Calculated properties

crystal; symmetry; system; theory; remark; result; expt.
(111) C surface; Fd-3m, No. 227; 22.6 Å film, hydrogen-capped; PBE; -; electron affinity 0.86 eV; -
Ga2In6Se5S3; Pm, No. 6; -; PBE+D3(BJ); -; "calculated widest gap near the Fermi level 0.586 eV; calculated gap between filled and empty levels 0.586 eV"; -
GeSn3O8; P-4m2, No. 115; -; PBEsol; -; volume 26.6 Å³/atom; -
FeMnSSe; Pmm2, No. 25; -; r2SCAN; -; "density of states within about 0.2 eV of the Fermi level 0.558 states/eV per atom; mean Fermi velocity 3.437 10⁵ m/s; spin polarisation near the Fermi level 10.47 %; largest spin moment on one atom 2.664 μB"; -
MnO; -; thin (001)-oriented layer, about 11 Å thick; PBEsol; not the ground state; "lattice constant a 3.068 Å; mean distance to the nearest neighbour 2.170 Å; height between the outermost atoms 8.934 Å"; -
Pd2CaGe2; I4/mmm, No. 139; -; PBE; -; calculated band gap 0.00 eV; band gap 0 eV (a metal, no gap)
(11-20) Al4GaAs5 surface; R3m, No. 160; 4.1 Å film; MACE-MPA-0 (machine-learned potential); -; surface energy 0.61 J/m2; -
(110) TaAs surface; I41md, No. 109; 6.1 Å film; PW91; -; work function 4.11 eV; -